{"compound": "(1 0 0) SrO2 surface", "space_group": "No. 71", "system": "thickness t = 10.5 Å", "method": "HSE06", "calculated band gap [eV]": 3.31}
{"compound": "CrIr5", "space_group": "No. 38", "method": "PBEsol+DMFT", "calculated band gap [eV]": 0.00}
{"compound": "Ba2In2AsP", "space_group": "Pmn21", "method": "HSE06", "calculated band gap [eV]": 0.00}
{"compound": "KAsF6", "space_group": "No. 12", "method": "HSE06", "calculated band gap [eV]": 8.30}
{"compound": "ScAgO2", "space_group": "P63/mmc", "method": "PBEsol", "calculated band gap [eV]": 2.21, "measured": "ScAgO2 (R-3m): optical gap = 3.8 eV (powder, diffuse reflectance)"}
{"compound": "Ti2Ge", "space_group": "P4/nmm", "method": "HSE06", "calculated band gap [eV]": 0.00}
{"compound": "(0 1 0) NiCu5Al6 surface", "space_group": "No. 65", "system": "thickness t = 12.3 Å", "method": "HSE06", "calculated band gap [eV]": 0.00}
{"compound": "(1 1 0) MoPAs surface", "space_group": "No. 12", "system": "thickness t = 11.8 Å", "method": "HSE06", "calculated band gap [eV]": 0.00}
{"compound": "CdGa4P4Se", "space_group": "No. 8", "method": "HSE12s", "calculated band gap [eV]": 2.20}
{"compound": "(0 1 0) double perovskite La2MnNiO6 surface", "space_group": "No. 14", "system": "thickness t = 10.8 Å", "method": "BEEF-vdW", "calculated band gap [eV]": 0.50, "measured": "bulk La2MnNiO6 (P21/c): band gap = 1.4 eV"}
{"compound": "Mn2HfWO8", "space_group": "No. 65", "method": "PBEsol", "remark": "not the ground state", "calculated band gap [eV]": 0.00}
{"compound": "(1 0 0) Pd2AuGa2 surface", "space_group": "No. 127", "system": "thickness t = 10.7 Å", "method": "r2SCAN", "calculated band gap [eV]": 0.00}